As measured, Cu2ZnSiS4 (Pmn21) has a volume of 18.26 Å³/atom (296 K, diffraction). DFT (PBEsol) predicts that Cu2ZnSiS4 (Pmn21) has an average volume per atom of 18 Å^3/atom. PET-MAD-S 1.6 (machine-learned potential) gives CsCl-type CsBr an average volume per atom of 40 Å^3/atom. Measurements on SiC (P3m1) find a volume of 10.33 Å³/atom (diffraction). MACE-MPA-0 (machine-learned potential) gives 21R-SiC an average volume per atom of 11 Å^3/atom. r²SCAN+rVV10 gives NiPSe$_{3}$ (#146) (-0.75% (0001) biaxial strain) an average volume per atom of 21 Å^3/atom. rev-vdW-DF2 gives ordered MgSe$_{0.25}$Te$_{0.75}$ (#99) an average volume per atom of 29 Å^3/atom. MEAM (force field) gives Al$_{3}$Ni (#187) (remark: doubtful: it relaxed to a cell whose proportions differ from the given one's by over 8%) an average volume per atom of 15 Å^3/atom. DFT (PBE) gives MoZrN$_{2}$ (#166) an average volume per atom of 11 Å^3/atom. In the lab, unstrained V2GeO4F2 (Pnma) shows a volume of 11.33 Å³/atom (diffraction). DFT (PBEsol) gives V$_{2}$GeO$_{4}$F$_{2}$ (#62) (+2% (100) biaxial strain) an average volume per atom of 11 Å^3/atom. MACE-MPA-0 (machine-learned potential) gives ordered HgSe$_{0.5}$Te$_{0.5}$ (#156) an average volume per atom of 34 Å^3/atom. rev-vdW-DF2 predicts that ScB$_{2}$N$_{3}$ (#194) has an average volume per atom of 11 Å^3/atom. DFT (r2SCAN) predicts that Nb$_{2}$Pb$_{4}$O$_{9}$ (#164) (P = 8 GPa) has an average volume per atom of 15 Å^3/atom. DFT (PBE) predicts that CdFe$_{5}$O$_{8}$ (#216) has an average volume per atom of 11 Å^3/atom. DFT (r2SCAN) gives Cd$_{3}$Au$_{2}$Ni$_{3}$ (#47) an average volume per atom of 15 Å^3/atom. PET-OMAD-S (machine-learned potential) predicts that MoTiN$_{2}$ (#166) has an average volume per atom of 10 Å^3/atom. optB88-vdW gives ordered In$_{0.5}$Ga$_{0.5}$Se$_{0.5}$Te$_{0.5}$ (#187) an average volume per atom of 31 Å^3/atom. PET-OMat-S (machine-learned potential) predicts that ordered Sc$_{0.5}$Al$_{0.25}$Ga$_{0.25}$N (#8) has an average volume per atom of 10 Å^3/atom.